First-principles data

## β-Lu2Si2O7, pressurized to 3 GPa
r2SCAN0 results
theoretical energy band gap: 7.63 eV
measured: Lu2Si2O7 (C2/m) at ambient pressure: optical gap 7.15 eV (10 K, exciton peak in synchrotron VUV luminescence excitation)

## CaTlInPbCl6 [R3]
TASK results
remark: doubtful
reciprocal of the direction-averaged inverse hole effective mass: 5.166 mₑ

## CaZrN2 [R-3m], P2/m ordering, 50% unlike pairs
PBEsol results
theoretical energy band gap: 0.37 eV

## CoPt5Zn4 [P4/mmm], +1% isotropic strain within the (001) plane
HSE06 results
net magnetization: 0.28 μB per atom

## LaYTa2O8 [C2], +2% isotropic strain within the (001) plane
PBEsol results
reciprocal of the direction-averaged inverse hole effective mass: 1.933 mₑ
ΔE vs. the undeformed cell: 6.294 meV per atom
half-trace of the in-plane stress tensor (compression negative): 3.997 GPa

## Sn2Si5C4Ge3 [R3m], pressurized to 1 GPa
rMS-RPBEl results
theoretical energy band gap: 0.00 eV

## Nb4Al3 [I4/mmm], +1.5% isotropic strain within the (001) plane
mTASK results
electronic density of states near the Fermi level (within about 0.2 eV): 0.793 states/eV per atom

## WHfS2Te2 [P-3m1]
r2SCAN+D3(BJ) results
a-axis lattice constant: 3.315 Å
lattice constant c: 28.03 Å
density ρ: 8.484 g cm⁻³
avg. NN distance r_NN: 2.670 Å
shortest Hf–X distance (X in the first shell): 2.898 Å
largest Hf–ligand distance in the first coordination shell: 2.899 Å